First-principles data

With LDA, we obtain for GaTl2Zr [I4/mmm, No. 139] a cell volume per atom of 20.4 A^3/atom.

In experiments on BeO (P63mc) at ambient pressure, the volume is 6.90 Å³/atom (diffraction). With vdW-DF3-opt1, we obtain for BeO (beryllium monoxide) [F-43m, No. 216] (under an applied pressure of 4 GPa) a cell volume per atom of 6.7 A^3/atom.

Calculations on AgSnTa6 [Pm-3, No. 200] with SevenNet-0 (machine-learned potential) yield a cell volume per atom of 18.6 A^3/atom.

Calculations on AlAs2In2Sb [Cm, No. 8] with r²SCAN yield a cell volume per atom of 28.5 A^3/atom.

With GGA-PBEsol, we obtain for Ge2Si3Sn5 [R3m, No. 160] (under an applied pressure of 1 GPa) a cell volume per atom of 27.1 A^3/atom.

Calculations on AlPdRhZn [Imm2, No. 44] with GGA-PBEsol yield a cell volume per atom of 13.4 A^3/atom.

Calculations on Cd3MgSSeTe2 [Pm, No. 6] with HSE12 yield a cell volume per atom of 30.4 A^3/atom.

Calculations on GeInN2Zr4 [P-6m2, No. 187] with vdW-DF3-opt2 yield a cell volume per atom of 16.5 A^3/atom.

Calculations on IrCoCuAl [F-43m] with HSE yield a cell volume per atom of 12.9 A^3/atom.

In the lab, LaTaO4 (Cmc21) shows a volume of 13.70 Å³/atom (diffraction). Calculations on LaTaO4 [P2/c] with r²SCAN yield a cell volume per atom of 13.8 A^3/atom.

Calculations on NbMo5W2 [P-4m2] with r²SCAN yield a cell volume per atom of 16.2 A^3/atom.

Experimentally, BaLa2O5Zn (I4/mcm) has a volume of 15.37 Å³/atom (diffraction). Calculations on BaLa2O5Zn [Immm, No. 71] with MACE-MPA-0 (machine-learned potential) yield a cell volume per atom of 16.0 A^3/atom.

With MS0, we obtain for AuCu3Sn2 [P-3m1, No. 164] a cell volume per atom of 15.9 A^3/atom.

Calculations on Ag4As2Ba [R-3m, No. 166] with r²SCAN yield a cell volume per atom of 22.2 A^3/atom.

With PBEsol+D3(BJ), we obtain for BaCaTe2 [P63/mmc, No. 194] a cell volume per atom of 34.6 A^3/atom.

With LDA, we obtain for B4HfY [Pmmm, No. 47] a cell volume per atom of 10.5 A^3/atom.

Calculations on C2NTi3 [Immm, No. 71] with HSE03 yield a cell volume per atom of 9.7 A^3/atom.

Calculations on InSnSb2 [Cmmm] with HISS yield a cell volume per atom of 28.2 A^3/atom.

Calculations on CaPbS2 [R-3m, No. 166] with PET-MAD-S 1.6+D3(BJ) (machine-learned potential) yield a cell volume per atom of 24.7 A^3/atom.

Calculations on Al3B2NP4 [R3m, No. 160] with HISS yield a cell volume per atom of 14.5 A^3/atom.

In experiments on TiO2 (I41/amd), the volume is 11.36 Å³/atom (diffraction). Calculations on anatase titanium(IV) oxide [I41/amd, No. 141] with GFN1-xTB (tight binding) yield a cell volume per atom of 10.2 A^3/atom.

With PET-OMat-S (machine-learned potential), we obtain for Ag3CuSe6Si2 [P1, No. 1] a cell volume per atom of 24.4 A^3/atom.

In the lab, MoB2 (P6/mmm) shows a volume of 8.36 Å³/atom (diffraction). Calculations on MoB2 (molybdenum diboride) [I41/amd, No. 141] with GGA-PBEsol yield a cell volume per atom of 8.6 A^3/atom.

In experiments on unstrained CaMoO4 (I41/a), the volume is 12.99 Å³/atom (298 K, diffraction). With GGA-PBEsol, we obtain for powellite (calcium molybdenum oxide) (+1% (110) biaxial strain) a cell volume per atom of 12.9 A^3/atom.

Calculations on BaCl3ISr [R3m, No. 160] with GGA-PBEsol yield a cell volume per atom of 33.8 A^3/atom.

With r²SCAN, we obtain for Ag2AlSbSe4 [I-4, No. 82] a cell volume per atom of 27.8 A^3/atom.

Calculations on SrNiCu2 [R3m] with vdW-DF-cx yield a cell volume per atom of 18.7 A^3/atom.

Calculations on Ga3NP2 [C222, No. 21] with GGA-PBEsol yield a cell volume per atom of 16.8 A^3/atom.

With Stillinger-Weber (force field), we obtain for Cd3Hg2S8Zn3 [P3m1, No. 156] (under an applied pressure of 4.5 GPa) a cell volume per atom of 21.7 A^3/atom.

With HSE, we obtain for FeLa2O6Zn [R-3, No. 148] (under an applied pressure of 20 GPa) a cell volume per atom of 10.6 A^3/atom.

As measured, unstrained Ru (P63/mmc) has a volume of 13.57 Å³/atom (diffraction). Calculations on hcp Ru [P63/mmc] (+3% uniaxial strain along [0001]) with N12 yield a cell volume per atom of 13.6 A^3/atom.

Calculations on NiPd2In3 [P-3m1] with HSE12s yield a cell volume per atom of 16.7 A^3/atom.